DFT results

crystal; space group; case; method; remark; result; expt.
rhombohedral NiFe (10-10) surface; R-3m, #166; 5.1 Å thick film; PET-OMat-S (machine-learned potential); -; surface energy per unit area 2.31 J m-2; -
hexagonal InGaO3; -; -; DFT-PBEsol; -; volume per atom 11.5 Å³/atom; volume 11.42 Å³/atom (diffraction)
trigonal NiCu2Al3 (10-10) surface; P-3m1, #164; 3.6 Å thick film; DFT-PBEsol; -; surface energy per unit area 1.70 J m-2; -
hexagonal BaFe2Al9; P6/mmm, #191; neutral Al vacancy (V_Al) (10-fold site), 24-atom supercell; DFT-PBEsol; -; density of electronic states g(E) within roughly 0.4 eV on either side of the Fermi level 0.538 states/eV per atom; -
ZrMoN2; P-6m2; Hf substituting for Zr, 25% Hf; AM05; -; density of electronic states g(E) within roughly 0.4 eV on either side of the Fermi level 0.534 states/eV per atom; -
monoclinic WSSe; Cm, #8; 2D sheet, thickness 1 layer; PBE+D3(BJ); -; hole effective mass m_h* harmonically averaged over directions 0.469 m₀; -
trigonal Cd3Zn3S4Se2; P3m1, #156; -; DFT-PBE; -; "length of lattice vector a 4.077 angstrom; c-axis lattice parameter 20.21 angstrom"; -
Co2Al5; C2/m; (100) surface, 8.4 Å film; DFT-PBE; -; work function Φ 4.35 eV; -
rhombohedral CaMgS2; R-3m, #166; substitutional In on the Mg site (In_Mg), substitution level 1/7; DFT-PBEsol; -; "net spin magnetic moment per cell 1 μB; maximum site-projected spin moment 0.334 μB"; -
trigonal In3GaAl2As6; P3m1, #156; neutral H in an interstitial position (H_i), 36-atom host supercell, chemical potentials taken from the elemental phases; DFT-PBE; doubtful: it includes the strain energy of another functional's geometry; formation enthalpy 1.40 eV; -
monoclinic SrCa2Cu3O6; P2/m, #10; substitutional Cl on the O site (Cl_O) (site 1 of 2), substitution level 1/12; DFT-r2SCAN; -; substitution energy 1.91 eV; -
monoclinic TaNbO5; Pm, #6; neutral Nb self-interstitial (Nb_i), biaxially strained by +1% in the (001) plane (ordered-cell indices), supercell of 28 atoms, chemical potentials of the pure elements; SevenNet-l3i5 (machine-learned potential); -; formation enthalpy 1.54 eV; -
rhombohedral Sb2STe2; R3m, #160; 2D sheet, 2-layer slab; PBE0@PBE; -; theoretical VBM–CBM gap 1.12 eV; -
trigonal InGaNAs; P3m1, #156; neutral Ga on the As site (Ga_As), 36-atom host supercell, chemical potentials taken from the elemental phases; PET-OMat-S (machine-learned potential); -; formation enthalpy 1.71 eV; -
trigonal Ge6SiC; P3m1, #156; -; DFT-PBE; -; volume per atom 20.5 Å³/atom; -
cubic VPt3; Pm-3m, #221; -; LDA (VWN); -; "density of electronic states g(E) within roughly 0.2 eV on either side of the Fermi level 1.141 states/eV per atom; near-E_F spin polarization 75.47 %; maximum site-projected spin moment 1.319 μB"; VPt3 (phase not stated): ordered moment 1 μB (for V, 1.7 K, atomically ordered)
tetragonal Y2ScInN4; I4/mmm, #139; -; PET-OMat-S (machine-learned potential); -; formation energy -1.27 eV/atom; -
Pt2SSe2Te; Cm; (010) surface, 7.6 Å film; DFT-r2SCAN; -; density of electronic states g(E) within roughly 0.2 eV on either side of the Fermi level 0.531 states/eV per atom; -
monoclinic NbW2Si6 (100) surface; C2/m, #12; 11.9 Å thick film; DFT-PBEsol; -; work function Φ 4.91 eV; -
Ag3In2BiO6; C2/m; (010) surface, 10.2 Å film; PET-OMAD-S (machine-learned potential); -; surface energy per unit area 0.82 J m-2; -
monoclinic TaAsP (010) surface; C2/m, #12; 10.0 Å thick film; DFT-PBEsol; -; surface energy per unit area 2.00 J m-2; -
monoclinic ordered Mo0.5W0.5S2; C2/m, #12; 2D sheet, thickness 1 layer; DFT-r2SCAN; -; ionization potential 6.02 eV; -
monoclinic YScSi2O7; C2, #5; -; PBE0; -; "theoretical largest spacing between adjacent energy levels near the Fermi level 7.454 eV; theoretical E_LUMO − E_HOMO 7.454 eV"; -
monoclinic InGa2AlP4 (010) surface; Cm, #8; 3.9 Å thick film; DFT-r2SCAN; -; surface energy per unit area 0.64 J m-2; -